When rock-salt zinc oxide (Fm-3m) (-1.5% [111] uniaxial strain) is calculated with r²SCAN, the mean electron effective mass is 0.22 m_e. Measurements on unstrained ZnO (P63mc) find an electron mass of 0.3 m_e.
When ScSeF (C2/m) is calculated with rev-vdW-DF2 (remark: doubtful), the mean electron effective mass is 0.97 m_e.
We ran LMBJ on YLuSi2O7 (C2) and found that its mean electron effective mass is 2.12 m_e.
We ran PBEsol+SOC on yttrium bromide (P63/m) (lattice fixed to that of CeBr3) and found that its mean electron effective mass is 1.34 m_e.
We ran r²SCAN on lead hexafluorozirconate (Cmme) (remark: doubtful) and found that its mean electron effective mass is 1.93 m_e.
When C6H8N3O5Re (P-1) is calculated with r2SCAN+D3(BJ) (remark: doubtful), the mean electron effective mass is 6.90 m_e.
We ran GGA-PBEsol on Mg3Al2SiO8 (Cm) (+1% biaxial strain in the (010) plane) and found that its mean electron effective mass is 0.35 m_e.
When LaSc3O6 (Imm2) ((010) in-plane biaxial strain of -1%) is calculated with r²SCAN, the mean electron effective mass is 2.12 m_e.
When BeCdHgSe3 (P3m1) ((0001) in-plane biaxial strain of -0.5%) is calculated with HSE, the mean electron effective mass is 0.11 m_e.
When PbLaPSe (R3m) is calculated with r²SCAN, the mean electron effective mass is 0.61 m_e.
We ran rVV10 on C14H18Au2Cl4N2 (C2/m) ((001) in-plane biaxial strain of +1.5%) (remark: doubtful) and found that its mean electron effective mass is 1.19 m_e.
We ran vdW-DF-cx on LaLuTa2N4O2 (Fmm2) and found that its mean electron effective mass is 0.44 m_e.